Zr₅Ru₃ (P4/mmm, No. 123), uniaxially strained by -2.25% along [110]; DFT (r2SCAN); lattice constant a 3.261 Å; lattice constant c 13.91 Å; density 8.529 g/cm³; mean distance to the nearest neighbour 2.788 Å; shortest distance from Zr to its first shell of neighbours 2.787 Å; longest distance from Zr to its first shell of neighbours 3.711 Å
Li₂LaLuTe₄ (P2/m, No. 10); PET-MAD-S 1.6 (machine-learned potential); volume 29.4 Å³ per atom
Pb₃Bi₂Se₆ (R-3m, No. 166); rev-vdW-DF2; bulk modulus 41 GPa
Na2CdSnSe3S (P1); r²SCAN+D3(BJ); mean electron mass 0.28 electron masses
In₂AlN₃ (P-3m1, No. 164), (0001) biaxial strain, ε∥ = -2.4%, ε⊥ = 0; r²SCAN0; computed smallest direct gap 3.689 eV
MgLaNi₂As₂ (P-3m1, No. 164); r²SCAN+rVV10; energy of formation -0.88 eV per atom
In2PAs (P3m1); GFN1-xTB (tight binding) (remark: without LO-TO splitting); top optical phonon 347 cm⁻¹
Sc₂HfO₅ (C2/c, No. 15), at the lattice parameters of Lu₂HfO₅; hybrid DFT (HSE06); computed smallest direct gap 5.753 eV
HfZr₂MoN₄ (Pmmm, No. 47); DFT (LDA) (remark: doubtful: it includes the strain energy of another functional's geometry); energy of formation -1.78 eV per atom
MgZrCuAg (F-43m, No. 216); DFT (r2SCAN); volume 17.5 Å³ per atom
Be2Zn3Se5 (R3m); MACE-MPA-0 (machine-learned potential); energy of formation -0.71 eV per atom
silver tetrachloroaurate (C2/c, No. 15); rVV10; volume 24.5 Å³ per atom [experimental value: volume 24.88 Å³/atom (diffraction)]